1. IrSe₂ (iridium selenide) [Pnma, #62]: rev-vdW-DF2 E_f -0.32 eV per atom
2. rock-salt NaBr [Fm-3m, #225]: r2SCANh E_f -1.83 eV per atom; vs expt.: formation enthalpy -361 kJ/mol, or -1.87 eV/atom (cubic, 298 K)
3. 1T-ZrSe₂ [P-3m1, #164]: HSE06+D3 E_f -1.54 eV per atom
4. Ni3Sn-type LaAl3 [P63/mmc]: MACE-MPA-0 (a learned potential that was trained on PBE), at its own relaxed structure and not DFT's E_f -0.45 eV per atom; vs expt.: formation enthalpy -176 kJ/mol (powder, direct calorimetry)
5. alpha-CaF₂: GGA-PBE E_f -3.92 eV per atom; vs expt.: formation enthalpy -1228 kJ/mol, or -4.2425 eV/atom (298 K)
6. NaBH₄ [P4₂/nmc, #137]: rev-vdW-DF2 E_f -0.34 eV per atom; vs expt.: NaBH4 (Fm-3m): formation enthalpy -188.6 kJ/mol (298 K)
7. EuF2 [Fm-3m]: vdW-DF3-opt2 E_f -3.92 eV per atom; vs expt.: formation enthalpy -1188 kJ/mol
8. Sr-åkermanite (Sr2MgSi2O7) [P-421m]: r²SCAN E_f -3.26 eV per atom; vs expt.: formation enthalpy -921.74 kcal/mol (298 K)
9. C14 YOs₂ [P6₃/mmc, #194]: r²SCAN E_f -0.33 eV per atom; vs expt.: formation enthalpy -74.4 kJ/mol (powder, direct synthesis calorimetry at 1473 K)
10. D024 ZrPd₃: r2SCAN0 E_f -1.00 eV per atom; vs expt.: formation enthalpy -338 kJ/mol
11. InF₃ (indium fluoride) [R-3c, #167]: optB86b-vdW E_f -2.59 eV per atom; vs expt.: formation enthalpy -3.081 eV/atom
12. Mn3B4 [Immm], on the r2SCAN structure: RPA (remark: from α-Mn) E_f -0.35 eV per atom; vs expt.: formation enthalpy -236.4 kJ/mol (orthorhombic, 298 K)